DFT results

NbNaTeS (P6_3mc) was studied in r2SCAN meta-GGA, where its net moment equals 0.0 μB per atom.
Within r2SCAN meta-GGA, RhLaSi (P4/nmm) is found to have an energy of formation of -1.0 eV per atom.
Within r2SCAN+rVV10, AcTeSe (Immm) is found to have a width of the clear window above the lowest plasmon of 1.37 eV, a width of the hyperbolic range of photon energy of 1.83 eV, a chroma C* of 20, a lightness L* of 57, a redness a* of 18 and a yellowness b* of 9.
GaBi3Se6 (I4_1/amd) was studied in r2SCAN+rVV10, where its net moment equals 0.0 μB per atom.
Within r2SCAN+rVV10, AgK3Br4 (R3m) is found to have a density of 3.33 g/cm³, an energy above competing phases of 46 meV/atom and a cohesive energy of 3.03 eV/atom.
Within r2SCAN+rVV10, BiPtLi2 (F-43m) is found to have a net moment of 0.0 μB per atom.
AgCaSb (Pnma) was studied in HSE06 hybrid DFT, where its calculated band gap equals 0.4 eV.
Within PBE0, cesium hexafluorohafnate (Cs2HfF6) (Fm-3m) is found to have a volume of 23 Å³ per atom. When Cs2HfF6 (P-3m1) is measured, the volume is 19.65 Å³/atom (diffraction).
Within r2SCAN meta-GGA, ThO2 (Pnma) is found to have a net moment of 0.0 μB per atom.
Within a relaxation time of 10 fs in r2SCAN with spin-orbit coupling, GaSrSiH (P3m1) (temperature: 600, doping: 20) is found to have a peak power factor with electrons at 600 K for 10 fs of 37.1 μW/(cm K²) and a peak power factor with holes at 600 K for 10 fs of 20.2 μW/(cm K²).
Within r2SCAN meta-GGA, MgMn2As2 (P-3m1) is found to have a largest atomic moment of 4.00 μB, a magnetisation of 0.00 T and a lead of parallel spins over the best other order of -346 meV per magnetic atom.
Within optB86b-vdW, barium bromate (Ba(BrO3)2) (Cm) is found to have a net moment of 0.0 μB per atom.